DFT results

Task: estimate the DFT-PBEsol result for the tungsten molybdenum nitride W<sub>3</sub>Mo<sub>2</sub>N<sub>5</sub> in Amm2 (+1.6% (100) biaxial strain).
Answer: lattice parameter a 2.826 Å, unit-cell parameter b 2.888 Å, c-axis length 25.05 Å, density 13.21 g/cm³, average nearest-neighbor distance 2.174 Å and min. N–1NN distance 2.157 Å

Q: What does DFT-PBEsol give for intermetallic Pd<sub>4</sub>Ni<sub>3</sub> in R-3m?
A: The lattice parameter a is 2.666 Å, the c-axis length is 44.33 Å, the density is 10.99 g/cm³, the average nearest-neighbor distance is 2.529 Å, the min. Ni–1NN distance is 2.406 Å and the d<sub>max</sub> from Ni to its first coordination shell is 2.666 Å.

Task: estimate the DFT-PBE result for the scandium indium nitride Sc<sub>7</sub>InN<sub>8</sub> in P2/m (-1.2% uniaxial strain parallel to [001]).
Answer: lattice parameter a 5.577 Å, unit-cell parameter b 3.222 Å, c-axis length 10.51 Å, density 4.830 g/cm³, average nearest-neighbor distance 2.244 Å and min. N–1NN distance 2.214 Å

In the lab, unstrained PtS2 (CdI2 type, P-3m1) shows a = 3.544, c = 5.029 Å. In the lab, unstrained PtS2 (hexagonal, P-3m1) shows a density of 7.66 g/cm³ (powder).
Task: estimate the PBE+D3(BJ) result for PtS<sub>2</sub> (platinum disulphide) in P-3m1 (-1% (0001) biaxial strain).
Answer: lattice parameter a 3.547 Å, c-axis length 4.728 Å, density 8.353 g/cm³, average nearest-neighbor distance 2.388 Å, min. S–1NN distance 2.388 Å and d<sub>max</sub> from S to its first coordination shell 2.388 Å

Task: estimate the DFT-PBE result for Ti3Mn3Sn2 in P-6m2 (+0.5% uniaxial strain along [0001]) (remark: doubtful).
Answer: lattice parameter a 5.813 Å, c-axis length 4.518 Å, density 6.855 g/cm³, average nearest-neighbor distance 2.784 Å, min. Ti–1NN distance 2.748 Å and d<sub>max</sub> from Ti to its first coordination shell 3.064 Å

Q: What does DFT-PBE give for ErPrCo₁₂P₇ in P6̄?
A: The lattice parameter a is 9.046 Å and the c-axis length is 3.604 Å.

In experiments on Os (P63/mmc), a = 2.736, c = 4.319 Å (hexagonal, 291 K) and the density is 22.57 g/cm³ (hexagonal, 298 K).
Task: estimate the DFT-PBEsol result for hcp osmium.
Answer: lattice parameter a 2.730 Å, c-axis length 4.311 Å, density 22.71 g/cm³ and average nearest-neighbor distance 2.670 Å

Task: estimate the DFT-PBE result for intermetallic LaHf<sub>3</sub>Bi<sub>5</sub> in P-62m.
Answer: lattice parameter a 9.571 Å, c-axis length 4.625 Å, density 7.781 g/cm³, average nearest-neighbor distance 2.884 Å, min. Hf–1NN distance 2.814 Å and d<sub>max</sub> from Hf to its first coordination shell 2.889 Å

Task: estimate the PBE+U result for intermetallic Tb<sub>3</sub>Eu<sub>2</sub>CuBi<sub>3</sub> in P6<sub>3</sub>/mcm.
Answer: lattice parameter a 9.499 Å and c-axis length 6.800 Å

Q: What does DFT-r2SCAN give for Sn2Ge2Se3Te in P4/mmm?
A: The lattice parameter a is 5.907 Å, the c-axis length is 5.963 Å, the density is 5.963 g/cm³ and the average nearest-neighbor distance is 2.954 Å.

Q: What does DFT-PBEsol give for the yttrium ytterbium aluminum oxide YYbAl<sub>2</sub>O<sub>6</sub> in P-3m1?
A: The lattice parameter a is 3.407 Å, the c-axis length is 11.37 Å, the density is 5.984 g/cm³ and the average nearest-neighbor distance is 1.926 Å.

Experimentally, BaPb (Cmcm) has a = 5.29, b = 12.6, c = 4.78 Å (on the paper's own axes).
Q: What does DFT-PBEsol give for BaPb in Cmcm?
A: The lattice parameter a is 5.297 Å, the unit-cell parameter b is 12.68 Å, the c-axis length is 4.799 Å, the density is 7.101 g/cm³ and the average nearest-neighbor distance is 3.375 Å.

Task: estimate the DFT-PBE result for the cadmium mercury zinc selenide CdHgZn<sub>2</sub>Se<sub>4</sub> in P3m1 (+2% (11-20) biaxial strain).
Answer: lattice parameter a 4.263 Å, c-axis length 14.22 Å, density 5.745 g/cm³, average nearest-neighbor distance 2.562 Å, min. Hg–1NN distance 2.687 Å and d<sub>max</sub> from Hg to its first coordination shell 2.708 Å

Task: estimate the PBE+U result for BaNiGaF7 in C2/c.
Answer: lattice parameter a 9.413 Å, unit-cell parameter b 9.422 Å, c-axis length 7.614 Å and β (conventional cell) 124.6 °

Task: estimate the DFT-PBE result for the tantalum niobium tungsten carbide TaNbWC<sub>3</sub> in Imm2.
Answer: lattice parameter a 3.140 Å, unit-cell parameter b 4.450 Å, c-axis length 9.429 Å, density 12.45 g/cm³ and average nearest-neighbor distance 2.211 Å

Q: What does DFT-PBE give for the zinc indium aluminum oxide Zn<sub>2</sub>InAl<sub>3</sub>O<sub>8</sub> in Cm?
A: The lattice parameter a is 17.25 Å, the unit-cell parameter b is 3.179 Å, the c-axis length is 5.543 Å, the density is 5.000 g/cm³, the average nearest-neighbor distance is 1.929 Å and the β (conventional cell) is 96.53 °.